DFT results

When rhombohedral Rb4HgP2 (rubidium mercury phosphide) in R-3m, rhombohedral is calculated with GAM (remark: doubtful), the mean clamped-ion dielectric constant is 4.859 and the polarization-averaged long-wavelength refractive index is 2.204.

When monoclinic Ca6S5Se in C2/m, monoclinic is calculated with DFT (LDA), the calculated bandgap is 2.1 eV.

When tetragonal Ca-Au-Hg compound CaAuHg3 in I4mm, tetragonal is calculated with HSE12s (remark: without LO-TO splitting), the top zone-centre optical mode is 134 cm-1.

We ran mTASK on 4H-stannic sulfide ((0001) biaxial strain, ε = +1.5%) and found that its calculated bandgap is 2.2 eV. In experiments on unstrained SnS2 (4-layer polytype, P63mc), the band gap is 2.22 eV (optical absorption).

We ran GW (G₀W₀@r²SCAN) on monoclinic LaAlTe2 (lanthanum aluminum telluride) in Pm, monoclinic (uniaxial [001] strain of -2.4%) and found that its calculated direct band gap is 0.809 eV.

When SrMg2Cu in R3m is calculated with hybrid DFT (HSE06), the calculated bandgap is 0.0 eV.

We ran hybrid DFT (HSE06) on pyrochlore lutetium stannate and found that its calculated bandgap is 4.4 eV.

We ran DFT (r2SCAN) on monoclinic WZr3Si3Ge in Pm, monoclinic (using the WTi3Si3Ge cell parameters) and found that its calculated bandgap is 0.0 eV.